Computed values

At the HISS level, TiSrF$_6$(110) (Fm-3m) (slab thickness = 9.1 Å) shows a theoretical min. direct gap of 6.331 eV.
According to r2SCAN meta-GGA, Hg$_5$BeTe$_6$(010) (Cm) (slab thickness = 13.5 Å) has a theoretical min. direct gap of 0.850 eV.
According to HSE12s, Al$_3$YO$_6$ (C2/c) has a theoretical min. direct gap of 6.921 eV.
According to HISS, the (100) surface of Fr2AgAuCl6 (I4/mmm) (10.9 Å film) has a theoretical min. direct gap of 2.713 eV.
According to HSE06 hybrid DFT, AuCs$_5$As$_2$(11-20) (R-3m) (slab thickness = 9.2 Å) has a theoretical min. direct gap of 0.459 eV.
At the HSE03 level, Cd$_2$MgSSe$_2$(100) (Cmc2$_1$) (slab thickness = 6.3 Å) shows a theoretical min. direct gap of 2.989 eV.
According to HSEsol, ordered Cd$_{0.2}$Zn$_{0.8}$S(100) (Imm2) (slab thickness = 3.8 Å) has a theoretical min. direct gap of 3.703 eV. In experiments on Cd0.2Zn0.8S (alloy, F-43m), the band gap is 3.25 eV (film, 190 nm, optical absorption).
At the HISS level, Al$_2$InP$_3$(010) (Cc) (slab thickness = 11.9 Å) shows a theoretical min. direct gap of 2.675 eV.